According to PBE0@PBE, La2YLuO6 (Pm) (-1% uniaxial strain along [001]) has a computed electronic band gap of 6.60 eV.
According to PW91, trigonal Ti₂HfCN₂ (P-3m1, No. 164) (fixed Ti₂VCN₂ cell) has a computed electronic band gap of 0.00 eV.
According to PBEsol0, hexagonal LiNa₂CuSe₂ (P-6m2, No. 187) ((0001)-plane biaxial strain: +1%, cell clamped out of plane) has a computed electronic band gap of 2.11 eV.
At the PBE0@PBE level, monoclinic In₂GaAlN₄ (Pm, No. 6) shows a computed electronic band gap of 2.51 eV.
At the PBE level, MgYGaO4 (I4mm) shows a computed electronic band gap of 3.05 eV.
At the HSE06 level, rhombohedral Mg₂Ge₂N₃Cl₃ (R3, No. 146) shows a computed electronic band gap of 3.10 eV.
According to PBE, rhombohedral AlInPAs (R3m, No. 160) (-0.8% (11-20) biaxial strain) has a computed electronic band gap of 1.08 eV.
According to PBE+D3(BJ), trigonal MoSSe (P3m1, No. 156) has a computed electronic band gap of 0.21 eV. Experiment gives MoSSe (P3m1) an optical gap of 1.78 eV (film, 1 layer, 0 K, photoluminescence of the neutral exciton).
According to PBE, TaWAl10 (P312) (+2.4% uniaxial strain along [11-20], other dimensions held) has a computed electronic band gap of 0.00 eV.
According to GFN1-xTB (tight binding), trigonal WMoS₂Se₂ (P3m1, No. 156) (at 1 GPa) has a computed electronic band gap of 1.00 eV. In experiments on WMoS2Se2 (alloy, P63/mmc), the optical gap is 1.74 eV (nanostructure, UV-Vis absorbance).
According to GW (G0W0@PBEsol), trigonal ordered InSe₀.₇₅S₀.₂₅ (P3m1, No. 156) has a computed electronic band gap of 1.07 eV.
According to r2SCAN, cubic trivanadium silicide (-0.5% (111) biaxial strain) has a computed electronic band gap of 0.00 eV. In the lab, unstrained V3Si (Pm-3n) shows a band gap of 0 eV (a metal, no gap).